Pd6Ag2S in Fm-3m
functional: r²SCAN
free path beyond which half of the heat is carried at 300 K by the Boltzmann equation in r2SCAN: 4.7 nm
share of the heat-carrying phonons' scattering that is by four-phonon collisions at 300 K by the Boltzmann equation in r2SCAN: 13.7 %

NaBa4Cd3 in Pmmm
functional: r²SCAN
shear modulus: 10 GPa
Young's modulus: 25 GPa

verbeekite (palladium diselenide)
functional: r²SCAN
lattice thermal conductivity along a at 300 K by the Boltzmann equation in r2SCAN: 8.51 W/(m K)
lattice thermal conductivity along b at 300 K by the Boltzmann equation in r2SCAN: 4.92 W/(m K)
lattice thermal conductivity along c at 300 K by the Boltzmann equation in r2SCAN: 10.96 W/(m K)
free path beyond which half of the heat is carried at 300 K by the Boltzmann equation in r2SCAN: 47.6 nm
mean lattice thermal conductivity with one isotope of each element at 300 K by the Boltzmann equation in r2SCAN: 8.61 W/(m K)
share of the heat-carrying phonons' scattering that is by four-phonon collisions at 300 K by the Boltzmann equation in r2SCAN: 8.0 %
lab value: PdSe2 (Pbca): thermal conductivity 25.35 W/(m K) (nanostructure, 7.2 nm, in the basal plane, 295 K, micro-Raman thermometry)

AlNi<sub>2</sub>Ce in P6<sub>3</sub>/mmc, hexagonal
functional: r²SCAN
formation energy: -0.49 eV per atom

spinel CdCr2Se4 in Fd-3m
functional: r²SCAN+rVV10
theoretical band gap: 0.91 eV
lab value: band gap 1.16 eV (20 K)

Rb2SiAs2 in Ibam
functional: DD-RSH-CAM with spin-orbit coupling
theoretical excess of the least direct gap over the band gap by DD-RSH-CAM: 0.42 eV

dirubidium pentasulfide in P2<sub>1</sub>2<sub>1</sub>2<sub>1</sub>, orthorhombic
functional: DD-RSH-CAM with spin-orbit coupling
theoretical excess of the least direct gap over the band gap by DD-RSH-CAM: 0.07 eV

Ta<sub>2</sub>ZrC<sub>2</sub> in R-3m, rhombohedral
functional: a learned potential, harmonic, on a structure that the potential relaxed and DFT didn't
lowest optical phonon at Γ (negative if imaginary) by a learned potential: 101 cm⁻¹
highest phonon at Γ without the LO shift by a learned potential: 626 cm⁻¹
lowest phonon among the waves that double the cell (negative if imaginary) by a learned potential: 62 cm⁻¹
most imaginary phonon (negative, or 0 if there is none) by a learned potential: 0 cm⁻¹
top of the phonon spectrum by a learned potential: 677 cm⁻¹
mean phonon frequency by a learned potential: 354 cm⁻¹